DFT results

Y6C2Se2S [C2/m]; r2SCAN meta-GGA; volume per atom: 22 A^3/atom
orthorhombic CuPdRhS₄ (copper palladium rhodium sulfide) [Imma]; r2SCAN meta-GGA; volume per atom: 17 A^3/atom
trigonal Mg₂ZnSb₂ (magnesium zinc antimonide) [P3m1]; r2SCAN meta-GGA; volume per atom: 25 A^3/atom
Ba2AuAl2 [C2/c]; r2SCAN meta-GGA; volume per atom: 31 A^3/atom
orthorhombic Ba-Sr-Cu compound BaSr₂Cu [Cmcm]; r²SCAN+rVV10; volume per atom: 43 A^3/atom
tetragonal Mo-Fe-Rh compound MoFeRh₁₄ [P4/mmm]; r2SCAN meta-GGA; volume per atom: 14 A^3/atom
tetragonal La-Pd-Pt-Zn compound La₂PdPt₃Zn₄ [P-4m2]; r2SCAN meta-GGA; volume per atom: 19 A^3/atom
BaZrF6 [R-3]; r2SCAN meta-GGA; volume per atom: 15 A^3/atom [experimental value: BaZrF6 (Cmme): volume 15.02 Å³/atom (293 K, diffraction)]